{"compound": "Rb6Te2SeS", "space_group": "P3", "method": "HSE06 hybrid DFT", "crystal density [g cm⁻³]": 3.475, "avg. NN distance rNN [Å]": 3.240, "a [Å]": 9.191, "c-axis lattice parameter [Å]": 5.742, "average distance from the Rb site to its first coordination shell [Å]": 3.953}
{"compound": "PbGe5 (lead germanide)", "space_group": "Imm2", "method": "r2SCAN meta-GGA", "crystal density [g cm⁻³]": 6.178, "avg. NN distance rNN [Å]": 2.501, "a [Å]": 4.147, "unit cell dimension b [Å]": 12.48, "c-axis lattice parameter [Å]": 5.923, "avg. NN distance at the Pb site (4 neighbors) [Å]": 2.704}
{"compound": "Ag2Cd2I5Cl", "space_group": "Cm", "method": "DFT (PBEsol)", "crystal density [g cm⁻³]": 5.415, "avg. NN distance rNN [Å]": 2.719, "a [Å]": 18.20, "unit cell dimension b [Å]": 4.321, "c-axis lattice parameter [Å]": 8.934, "lattice angle β of the conventional cell [degrees]": 104.2}
{"compound": "ordered Zn0.5Cd0.5At2", "space_group": "I-4", "system": "superlattice, 1/1 stacking", "method": "r2SCAN meta-GGA", "crystal density [g cm⁻³]": 6.360, "avg. NN distance rNN [Å]": 2.753, "a [Å]": 6.610, "c-axis lattice parameter [Å]": 12.16, "average distance from Zn to its 4 nearest neighbors [Å]": 2.722, "average distance from Cd to its 4 nearest neighbors [Å]": 2.908}
{"compound": "MoFe2InN (molybdenum iron indium nitride)", "space_group": "P4/mmm", "method": "r2SCAN meta-GGA", "crystal density [g cm⁻³]": 8.710, "avg. NN distance rNN [Å]": 2.154, "a [Å]": 3.949, "c-axis lattice parameter [Å]": 4.114, "avg. NN distance at the In site (12 neighbors) [Å]": 2.832}
{"compound": "K4GaB3C4", "space_group": "Imm2", "method": "r2SCAN meta-GGA", "crystal density [g cm⁻³]": 3.235, "avg. NN distance rNN [Å]": 2.101, "a [Å]": 2.964, "unit cell dimension b [Å]": 20.03, "c-axis lattice parameter [Å]": 5.302, "average distance from B to its 3 nearest neighbors [Å]": 1.695}
{"compound": "HfAuCuAl intermetallic", "space_group": "F-43m", "method": "r2SCAN meta-GGA", "crystal density [g cm⁻³]": 11.85, "avg. NN distance rNN [Å]": 2.768, "a [Å]": 6.392, "avg. NN distance at the Au site (8 neighbors) [Å]": 2.768}
{"compound": "Ti6AlSi (titanium aluminum silicide)", "space_group": "P-6m2", "method": "r2SCAN meta-GGA", "crystal density [g cm⁻³]": 4.442, "avg. NN distance rNN [Å]": 2.770, "a [Å]": 5.686, "c-axis lattice parameter [Å]": 4.570, "avg. NN distance at the Al site (12 neighbors) [Å]": 2.819}
{"compound": "Hf3FeCo2Pt6 intermetallic", "space_group": "C2/m", "method": "r2SCAN meta-GGA", "crystal density [g cm⁻³]": 17.10, "avg. NN distance rNN [Å]": 2.758, "a [Å]": 9.631, "unit cell dimension b [Å]": 5.563, "c-axis lattice parameter [Å]": 6.814, "lattice angle β of the conventional cell [degrees]": 90.08}
{"compound": "HfZr3F8", "space_group": "R3m", "method": "HSE06+D3", "crystal density [g cm⁻³]": 6.023, "avg. NN distance rNN [Å]": 2.205, "a [Å]": 6.114, "c-axis lattice parameter [Å]": 15.43, "avg. NN distance at the F site (3 neighbors) [Å]": 2.234}
{"compound": "Mg3Zn4Te7 (magnesium zinc telluride)", "space_group": "R3m", "method": "r2SCAN meta-GGA", "crystal density [g cm⁻³]": 4.741, "avg. NN distance rNN [Å]": 2.689, "a [Å]": 4.416, "c-axis lattice parameter [Å]": 76.36, "avg. NN distance at the Te site (4 neighbors) [Å]": 2.713}
{"compound": "YAg3Ge (yttrium silver germanide)", "space_group": "P4mm", "method": "r2SCAN meta-GGA", "crystal density [g cm⁻³]": 7.872, "avg. NN distance rNN [Å]": 2.685, "a [Å]": 4.094, "c-axis lattice parameter [Å]": 6.107, "average distance from the Ag site to its first coordination shell [Å]": 2.903}
{"compound": "Cs2RbWBr6 (cesium rubidium tungsten bromide)", "space_group": "Fm-3m", "method": "r2SCAN meta-GGA", "crystal density [g cm⁻³]": 4.410, "avg. NN distance rNN [Å]": 2.929, "a [Å]": 11.52, "average distance from the Br site to its first coordination shell [Å]": 2.561}
{"compound": "Ga5AlAs4Sb2", "space_group": "Pmm2", "method": "r2SCAN meta-GGA", "crystal density [g cm⁻³]": 5.145, "avg. NN distance rNN [Å]": 2.494, "a [Å]": 4.121, "unit cell dimension b [Å]": 12.38, "c-axis lattice parameter [Å]": 5.815, "avg. NN distance at the As site (4 neighbors) [Å]": 2.482}
{"compound": "CsZnInF6", "space_group": "P312", "method": "r2SCAN meta-GGA", "crystal density [g cm⁻³]": 4.106, "avg. NN distance rNN [Å]": 2.154, "a [Å]": 5.547, "c-axis lattice parameter [Å]": 6.482, "avg. NN distance at the In site (6 neighbors) [Å]": 2.087}
{"compound": "NbTiMo4", "space_group": "Cmmm", "method": "r2SCAN meta-GGA", "crystal density [g cm⁻³]": 9.072, "avg. NN distance rNN [Å]": 2.715, "a [Å]": 4.469, "unit cell dimension b [Å]": 9.609, "c-axis lattice parameter [Å]": 4.471, "avg. NN distance at the Ti site (8 neighbors) [Å]": 2.780}
{"compound": "Rh4IrPtCu6 intermetallic", "space_group": "Cm", "method": "r2SCAN meta-GGA", "crystal density [g cm⁻³]": 12.63, "avg. NN distance rNN [Å]": 2.579, "a [Å]": 7.484, "unit cell dimension b [Å]": 7.546, "c-axis lattice parameter [Å]": 5.805, "lattice angle β of the conventional cell [degrees]": 108.8}
{"compound": "SrBe2N2 (strontium beryllium nitride)", "space_group": "I4/mcm", "method": "r2SCAN meta-GGA", "crystal density [g cm⁻³]": 3.735, "avg. NN distance rNN [Å]": 1.861, "a [Å]": 5.600, "c-axis lattice parameter [Å]": 7.581, "avg. NN distance at the Sr site (16 neighbors) [Å]": 2.862, "measured": "a = 5.621, c = 7.551 Å (diffraction)"}
{"compound": "Sr2FeH6 (strontium iron hydride)", "space_group": "Fm-3m", "method": "DFT (PBEsol)", "crystal density [g cm⁻³]": 3.974, "avg. NN distance rNN [Å]": 1.827, "a [Å]": 7.346, "avg. NN distance at the Sr site (12 neighbors) [Å]": 2.607}
{"compound": "Ag2GeS2Te", "space_group": "Imm2", "method": "r2SCAN meta-GGA", "crystal density [g cm⁻³]": 5.256, "avg. NN distance rNN [Å]": 2.391, "a [Å]": 4.136, "unit cell dimension b [Å]": 12.02, "c-axis lattice parameter [Å]": 6.103, "avg. NN distance at the Ge site (2 neighbors) [Å]": 2.200}
{"compound": "CdZnSSe", "space_group": "P-4m2", "method": "r2SCAN meta-GGA", "crystal density [g cm⁻³]": 5.010, "avg. NN distance rNN [Å]": 2.448, "a [Å]": 4.053, "c-axis lattice parameter [Å]": 11.65, "avg. NN distance at the Cd site (4 neighbors) [Å]": 2.583}
{"compound": "SrPt3Sn2 intermetallic", "space_group": "P6/mmm", "method": "r2SCAN meta-GGA", "crystal density [g cm⁻³]": 11.83, "avg. NN distance rNN [Å]": 2.828, "a [Å]": 5.928, "c-axis lattice parameter [Å]": 4.199, "avg. NN distance at the Sn site (6 neighbors) [Å]": 2.708}
{"compound": "ZnC4H4Se4", "space_group": "C2", "method": "r2SCAN meta-GGA", "crystal density [g cm⁻³]": 2.941, "avg. NN distance rNN [Å]": 1.487, "a [Å]": 9.478, "unit cell dimension b [Å]": 7.651, "c-axis lattice parameter [Å]": 7.814, "lattice angle β of the conventional cell [degrees]": 120.3}
{"compound": "Sr2PdLiN (strontium palladium lithium nitride)", "space_group": "P4/mmm", "method": "DFT (PBEsol)", "crystal density [g cm⁻³]": 4.823, "avg. NN distance rNN [Å]": 2.463, "a [Å]": 5.157, "c-axis lattice parameter [Å]": 3.918, "avg. NN distance at the Li site (2 neighbors) [Å]": 1.959}
{"compound": "CdB2TiO6", "space_group": "R-3", "method": "r2SCAN meta-GGA", "crystal density [g cm⁻³]": 4.570, "avg. NN distance rNN [Å]": 1.529, "a [Å]": 4.791, "c-axis lattice parameter [Å]": 15.24, "avg. NN distance at the Ti site (6 neighbors) [Å]": 1.962}
{"compound": "Ta2Mn3Be intermetallic", "space_group": "R-3m", "method": "r2SCAN meta-GGA", "crystal density [g cm⁻³]": 11.90, "avg. NN distance rNN [Å]": 2.492, "a [Å]": 4.702, "c-axis lattice parameter [Å]": 11.71, "avg. NN distance at the Mn site (6 neighbors) [Å]": 2.360}
{"compound": "Ti6InSi (titanium indium silicide)", "space_group": "P-6m2", "method": "r2SCAN meta-GGA", "crystal density [g cm⁻³]": 5.343, "avg. NN distance rNN [Å]": 2.830, "a [Å]": 5.760, "c-axis lattice parameter [Å]": 4.652, "avg. NN distance at the Si site (12 neighbors) [Å]": 2.854}
{"compound": "Al6Pb5", "space_group": "R-3c", "method": "r2SCAN meta-GGA", "crystal density [g cm⁻³]": 6.683, "avg. NN distance rNN [Å]": 2.777, "a [Å]": 12.65, "c-axis lattice parameter [Å]": 12.89, "average distance from the Pb site to its first coordination shell [Å]": 2.875}
{"compound": "ordered Hf1.5Zr0.5In", "space_group": "P-3m1", "method": "r2SCAN meta-GGA", "crystal density [g cm⁻³]": 10.90, "avg. NN distance rNN [Å]": 2.929, "a [Å]": 5.005, "c-axis lattice parameter [Å]": 6.012, "average distance from Zr to its 11 nearest neighbors [Å]": 3.212, "average distance from Hf to its 11 nearest neighbors [Å]": 3.143}
{"compound": "YScO2H2", "space_group": "P-4m2", "method": "r2SCAN meta-GGA", "crystal density [g cm⁻³]": 4.230, "avg. NN distance rNN [Å]": 2.187, "a [Å]": 3.594, "c-axis lattice parameter [Å]": 10.21, "avg. NN distance at the Sc site (8 neighbors) [Å]": 2.164}
{"compound": "V2Pt", "space_group": "Fmmm", "method": "DFT (PBEsol)", "crystal density [g cm⁻³]": 11.98, "avg. NN distance rNN [Å]": 2.647, "a [Å]": 3.716, "unit cell dimension b [Å]": 3.770, "c-axis lattice parameter [Å]": 11.75, "avg. NN distance at the Pt site (12 neighbors) [Å]": 2.687}
{"compound": "Hg4MgSe4Te", "space_group": "Imm2", "method": "r2SCAN meta-GGA", "crystal density [g cm⁻³]": 6.990, "avg. NN distance rNN [Å]": 2.671, "a [Å]": 4.424, "unit cell dimension b [Å]": 4.426, "c-axis lattice parameter [Å]": 30.82, "avg. NN distance at the Mg site (4 neighbors) [Å]": 2.682}